DFT results

crystal	space group	measured	theory	volume per atom [Å3/atom]
MnNbCl6	P2/m	-	r2SCAN+U+rVV10	24.4
Ba2PbSe4	P21/m	-	r2SCAN	34.2
Na2CdGe2S6	Fdd2	Na2CdGe2S6 (Cc): volume = 23.99 Å³/atom (296 K, diffraction)	r2SCAN+rVV10	23.6
rhombohedral AgBiO2	R-3m, #166	-	r2SCAN	18.4
LuSbO4	P21/c	-	PBE	13.1
monoclinic LaLuNi4B4	C2, #5	-	PBE	12.6
tetragonal MnNi2Pd	P4/mmm, #123	-	r2SCAN+rVV10	12.3
tetragonal Ni6AlSi	P4/mmm, #123	-	r2SCAN	10.7